Calculated properties

compound; symmetry; case; functional; remark; volume [Å³ per atom]; observed
CaZn2Al; R-3m; -; r2SCAN; -; 20.8; -
PdSrGe3; No. 107; -; PBEsol; -; 20.2; -
Al3NPSb; No. 156; -; LDA; -; 18.4; -
Mg2NiCu; P4/mmm; -; LDA; -; 14.0; -
AlGa3P2Sb2; No. 38; -; PET-OMat-S (machine-learned potential); -; 25.2; -
SnGe3S2Se2; No. 160; external pressure of 1.5 GPa; PBEsol; -; 21.1; -
In2SbAlP3As; No. 6; -; PET-MAD-S 1.6 (machine-learned potential); -; 25.4; -
Mg2ScPd3; P4/mmm; +3% uniaxial strain along [110]; r2SCAN; -; 16.6; -
CaAgRbH4; No. 107; -; BLYP; -; 20.0; -
ScRhSe; F-43m; -; r2SCAN; -; 18.5; -
MoCr2Nb2Ta; No. 65; biaxially strained by +2.4% in the (010) plane; CHGNet 0.3.0 (machine-learned potential); -; 16.1; -
CuSn; No. 191; -; PET-OMat-S (machine-learned potential); -; 19.7; CuSn (P63/mmc): volume = 19.33 Å³/atom (diffraction)
AuPtLaMg; No. 160; -; BEEF-vdW; -; 23.2; -
VTaO4; F222; -; N12; not the ground state; 11.8; -
CuYSi; No. 63; -; r2SCAN; -; 18.6; CuYSi (P63/mmc): volume = 18.49 Å³/atom (diffraction)
epsilon-InSe; No. 187; -3% uniaxial deformation along [0001]; LDA; -; 27.2; -
Pb5S3Se2; No. 166; -3% uniaxial deformation along [0001]; r2SCAN; -; 27.5; -
AlMg2AuTe4; No. 121; external pressure of 1.5 GPa; PBEsol; -; 30.3; -
Hg3ZnSe2STe; No. 6; -; r2SCAN; -; 28.2; -
CaNi4S4O4; C2/m; -; HSE03; -; 13.7; -
Ni3Pd3GeSi2; No. 174; -; PBEsol; -; 12.6; -
MnNb3; No. 65; -; HSE06; -; 16.1; -
In2Ga2AlSb5; I-4m2; -; PBEsol; -; 31.1; -
zinc-blende HgS; -; -1% uniaxial deformation along [001]; Stillinger-Weber (force field); -; 25.1; unstrained HgS (F-43m): volume = 25.05 Å³/atom (diffraction)
NiVTa2; No. 123; -; vdW-DF3-opt1; -; 14.7; -
AlSeAt; No. 12; -; LDA; -; 31.8; -
Nb3B4; No. 71; -; mBEEF; -; 10.3; volume = 10.97 Å³/atom (diffraction)
CsFr3Br4Cl4; No. 38; -; r2SCAN; -; 43.5; -
TiSi2C3; No. 156; external pressure of 5 GPa; PET-OMAD-S+D3(BJ) (machine-learned potential); -; 10.7; -
HfCu2; P6/mmm; +2.25% biaxial strain in the (0001) plane; HSE06; -; 15.7; -
PtW3; No. 10; -; PBEsol; -; 15.6; -
Ta2AlLuO8; No. 44; -; MACE-MPA-0 (machine-learned potential); -; 11.8; -